r2SCAN+rVV10 run on monoclinic scandium(III) telluride (C2/m) finished: volume = 29.7 Å³/atom; vs measured: Sc2Te3 (Fddd): volume 29.41 Å³/atom (298 K, diffraction)
r2SCAN meta-GGA run on LuNbO6Sr2 double perovskite finished: highest phonon frequency = 792 cm-1, mean phonon frequency = 298 cm-1, Debye temperature of the mean phonon frequency = 573 K, widest phonon gap = 143 cm-1, zero point energy = 55.5 meV/atom, isochoric specific heat at 298 K = 0.379 J/(g K)
r2SCAN with spin–orbit coupling run on orthorhombic Ga2InN3 (Cmc2_1) finished: undoped conductivity over relaxation time (900 K) = 0.0015 ×10¹⁸ per Ω m s
r2SCAN meta-GGA run on orthorhombic yttrium oxytungstate (P2_12_12_1) finished: highest mode slope = 3.9 cm-1/GPa, highest mode Gruneisen parameter = 0.69, least Gruneisen parameter of modes from 50 cm-1 = -0.1, bulk modulus = 148 GPa